First-principles data

Crystal & Space group & Case & Functional & Remark & Result & observed \\
\hline
WMoO6 & P4/mmm & - & GGA-PBE & - & average volume per atom 14.0 Å3/atom & - \\
alpha-quartz SiO2 & P3221 & -2% biaxial strain in the (0001) plane & non-SCC DFTB (tight binding) & - & lowest zone-centre optic mode frequency (negative when imaginary) 120.2 1/cm & - \\
Fe2Co3Pt3 & P-4m2 & - & SevenNet-l3i5 (machine-learned potential) & without LO-TO splitting & ω_max(Γ) 280 1/cm & - \\
Sr2TiNbO6 & P4/mmm & under uniaxial strain of +1.6% in the [001] direction & GGA-PBEsol & - & strain averaged over the two transverse directions -0.301 % & - \\
Ni3Cu3Sn2 & Pm & - & revPBE & - & electronic DOS in a window of about ±0.2 eV centered on the Fermi energy 0.518 states/eV per atom & - \\
MgSnN2 & R-3m & - & GGA-PBE & - & average volume per atom 11.5 Å3/atom & - \\
TiAl & Cmmm & using the MoAl cell parameters & GGA-PBEsol & doubtful & Fermi velocity averaged over the Fermi surface 3.491 10⁵ m/s & - \\
Sm-123 (Ba2SmCu3O7) & - & - & GGA-PBEsol & - & electronic DOS in a window of about ±0.4 eV centered on the Fermi energy 0.660 states/eV per atom; spin polarization ratio near the Fermi energy 55.01 % & - \\
NiCu2Al & P2/m & - & optB86b-vdW & - & electronic DOS in a window of about ±0.2 eV centered on the Fermi energy 0.440 states/eV per atom; Fermi velocity averaged over the Fermi surface 5.443 10⁵ m/s & - \\
ordered Ge0.75Si0.25 & C2/m & (100) plane strained biaxially by +0.8% & GGA-PBEsol & - & strain energy Es 1.553 meV/atom; mean in-plane stress σ∥ (positive = tensile) 1.395 GPa & - \\
WPF & P-6m2 & - & LDA (VWN) & - & electronic DOS in a window of about ±0.2 eV centered on the Fermi energy 0.916 states/eV per atom & - \\
MgZnO2 & R-3m & +1% biaxial strain in the (0001) plane & GGA-PBE & - & lattice parameter a 3.072 Å; cell length c 14.73 Å; crystal density 5.036 g cm⁻³; average nearest-neighbour interatomic distance 2.146 Å; minimum first-shell distance around Mg 2.134 Å; longest Mg–neighbour distance in the first coordination sphere 2.134 Å & - \\
LaAg2 & P6/mmm & - & WC & - & formation energy from the elements -0.28 eV per atom & - \\
Ni2SiO4 spinel & - & (111) plane strained biaxially by -2.4% & GGA-PBEsol & - & magnetic moment 0.57 μB/atom & - \\
YScAlN3 & Imm2 & at p = 8 GPa & GGA-PBEsol & - & hole effective mass mh* harmonically averaged over directions 0.422 m0 & - \\
ScYO3 & P3m1 & - & BLYP & - & calculated min. direct gap 3.779 eV & - \\
MgGeN2 & P3m1 & - & PBE+D3(BJ) & doubtful & VRH shear modulus G 64.63 GPa; isotropic Young's modulus in the Voigt–Reuss–Hill (VRH) scheme 164.9 GPa; stiffness matrix element C11 219.0 GPa; stiffness matrix element C12 87.11 GPa; stiffness matrix element C13 56.85 GPa; stiffness matrix element C33 266.0 GPa & - \\
LuNbO4 & P-4m2 & - & HSE06@PBE & - & calculated bandgap energy 3.93 eV & - \\
AlBP2 & R3m & at 3 GPa & GGA-PBE & - & average volume per atom 16.0 Å3/atom & - \\
H2TeO3 & P1 & - & rev-vdW-DF2 & - & electron effective mass m* 0.81 m0 & - \\
Fe2PtPd & Pmmm & using the Fe2PtNi cell parameters & GGA-PBE & - & electronic DOS in a window of about ±0.2 eV centered on the Fermi energy 0.610 states/eV per atom; spin polarization ratio near the Fermi energy -38.10 %; largest atomic spin magnetic moment 2.798 μ_B & - \\
Cu2FeSnS4 & Fmm2 & (100) plane strained biaxially by +1.5% & DFT-LDA & - & largest atomic spin magnetic moment 2.738 μ_B; strain energy Es 3.142 meV/atom; mean in-plane stress σ∥ (positive = tensile) 1.898 GPa & - \\
MnCoP & P-62m & (0001) plane strained biaxially by +1.2% & GGA-PBE & - & average volume per atom 11.5 Å3/atom & unstrained MnCoP (Pnma): volume 11.64 Å³/atom (diffraction) \\
ScBCO & - & isolated sheet & SevenNet-l3i5 (machine-learned potential) & without LO-TO splitting & ω_max(Γ) 837 1/cm & - \\